Simulation summary

DD-r2SCANH gives C18H10Cl2O2S2 [No. 2] (1.5 GPa) a calculated band gap of 2.66 eV. As measured, C18H10Cl2O2S2 (P-1) at ambient pressure has an optical gap of 2.08 eV (295 K, optical spectroscopy). vdW-DF-cx predicts that PdNi2InSb [No. 156] has a calculated band gap of 0.00 eV. HISS gives C4H6N4O3S2 [No. 2] a calculated band gap of 5.02 eV. HSEsol predicts that α-WC (ε = +2.4% along [1-100], all other strain components zero) has a calculated band gap of 0.00 eV. When unstrained WC (P-6m2) is measured, the band gap is 0 eV (a metal, no gap). DFT-LDA predicts that WMn2Ge [P4/mmm] has a calculated band gap of 0.00 eV. DFT (r2SCAN) gives NbO [I-4m2] a calculated band gap of 0.00 eV. In experiments on NbO (NaCl type, Pm-3m), the band gap is 0 eV (a metal, no gap). DFT (PBEsol) predicts that Sc2CrPt9 [No. 123] has a calculated band gap of 0.00 eV. hybrid DFT (HSE06) predicts that W2Pb2S5Se3 [P3m1] (at 0.5 GPa) has a calculated band gap of 0.00 eV.